Simulation summary

KLiBi2O6 in R3; rSCAN (remark: doubtful: it includes the strain energy of another functional's geometry); energy of formation: -1.23 eV/atom
CsCa4AsO3 in P-6m2; MACE-MPA-0 (machine-learned potential); volume: 26.2 Å³/atom
SiGe in P3m1, +3.6% biaxial strain in (0001), no Poisson relaxation; PBEsol; energy relative to the unstrained cell: 33.02 meV/atom; mean in-plane stress, positive in tension: 6.319 GPa
Ti4CoAlN2 in P-6m2, -1.5% uniaxial strain parallel to [0001]; SCAN; density of states within about 0.2 eV of the Fermi level: 0.724 states/eV per atom
MgZnO2 in Pmc21; PBE; shear modulus (Hill average): 44.25 GPa; Young's modulus (Hill average): 118.3 GPa
In2NAs in R3m, +3% biaxial strain in the (11-20) plane; optB88-vdW (remark: doubtful); mean Fermi velocity: 3.627 10⁵ m/s
Sr3HfTiO7 in I4mm, (110) in-plane biaxial strain of -2%; PBEsol; hole mass (harmonic mean over directions): 1.404 m_e; energy relative to the unstrained cell: 10.60 meV/atom; mean in-plane stress, positive in tension: -6.185 GPa
GeSiO4 in P2/c, (001) in-plane biaxial strain of -1%; PBE; hole mass (harmonic mean over directions): 1.049 m_e; energy relative to the unstrained cell: 2.969 meV/atom; mean in-plane stress, positive in tension: -5.114 GPa
Cd2SnSiN4 in Pc, at the lattice parameters of Zn2SnSiN4; PBE; mean distance to the nearest neighbour: 1.883 Å; mean distance from the Cd site to its 4 nearest neighbours: 2.178 Å
Ta2ZnPb in Pmmm; LDA (remark: doubtful); mean Fermi velocity: 4.109 10⁵ m/s
Sc2S3 in C2/m, +0.5% uniaxial strain along [010]; PBE; longest distance from S to its first shell of neighbours: 2.646 Å; mean transverse strain: -0.108 %
TiSnS4, 2D sheet, in-plane strain: +4.8%, biaxial; r²SCAN; ionization energy: 6.86 eV
Ta2NbWO8 in Imm2, (001) in-plane biaxial strain of -0.8%; PBEsol; volume: 11.4 Å³/atom
CoAg3Cu2 in P4mm, at 1.5 GPa; LDA; calculated band gap: 0.00 eV
3C-SiC in F-43m, +2% uniaxial strain along [110]; HSE06@PBE; calculated band gap: 2.07 eV; vs experiment: unstrained SiC (3C, F-43m): band gap 2.3 eV (indirect)
Ti3MoSi2C6 in C2, (001) in-plane biaxial strain of +1%; PBEsol; density of states within about 0.4 eV of the Fermi level: 0.456 states/eV per atom; energy relative to the unstrained cell: 1.480 meV/atom; mean in-plane stress, positive in tension: 1.903 GPa
MnNiAg2 in P4/mmm; LDA; energy of formation: 0.41 eV/atom
Ba2ZrSnO6 in P4/mmm, (001) in-plane biaxial strain of -2.4%; HSE06@PBE; calculated band gap: 4.29 eV; vs experiment: unstrained BaZr0.5Sn0.5O3 (alloy, Pm-3m): band gap 4.2 eV (UV-vis diffuse reflectance at room temperature)
AlGaNP in Pm; PET-OMat-S (machine-learned potential); volume: 15.7 Å³/atom
L10 NiCu in P4/mmm, -1.6% biaxial strain in the (001) plane; EAM (force field); lowest optical phonon at the zone centre (negative if imaginary): 178.8 cm⁻¹
alpha-Zr in P63/mmc, +1% uniaxial strain along [11-20]; PBE; volume: 23.5 Å³/atom; vs experiment: unstrained Zr (P63/mmc): volume 23.28 Å³/atom (diffraction)
PbCdSe2 in P-6m2; LDA; density of states within about 0.2 eV of the Fermi level: 0.313 states/eV per atom
rock-salt yttrium monoselenide in Fm-3m; r²SCAN; lattice constant a: 5.759 Å; density: 5.837 g/cm³; mean distance to the nearest neighbour: 2.880 Å; shortest distance from Y to its first shell of neighbours: 2.880 Å; longest distance from Y to its first shell of neighbours: 2.880 Å; vs experiment: a = 5.711 Å (NaCl type, 298 K)
SnSrTi2O6 in P4/mmm; PBE (remark: without LO-TO splitting); top optical phonon: 697 cm-1
Hf3GeO8 in P4/mmm; PBE; lattice constant a: 3.557 Å; lattice constant c: 10.05 Å; density: 9.611 g/cm³; mean distance to the nearest neighbour: 2.171 Å
Y3In2Al3N8 in Cm, -2.4% biaxial strain in the (001) plane; SevenNet-0 (machine-learned potential); energy relative to the unstrained cell: 8.049 meV/atom; mean in-plane stress, positive in tension: -5.744 GPa
In4Al2P3As3 in P3m1; SevenNet-l3i5 (machine-learned potential); volume: 26.0 Å³/atom
potassium hexafluoroarsenate (KAsF6) in R-3; PBEsol; calculated band gap: 5.42 eV
Pd4Se3S5 in R3; PBE; density of states within about 0.4 eV of the Fermi level: 0.600 states/eV per atom
WMoSe4 in P-6m2, (0001) in-plane biaxial strain of -1%; GW (G0W0@PBE); calculated smallest direct gap: 1.895 eV; vs experiment: unstrained WMoSe4 (alloy, P63/mmc): smallest direct gap 1.6 eV (80 K, reflectance)
AlBiO3 in R-3; HSE06; calculated band gap: 4.02 eV
MoVTe4, 2D sheet; LDA (remark: doubtful); density of states within about 0.2 eV of the Fermi level: 0.741 states/eV per atom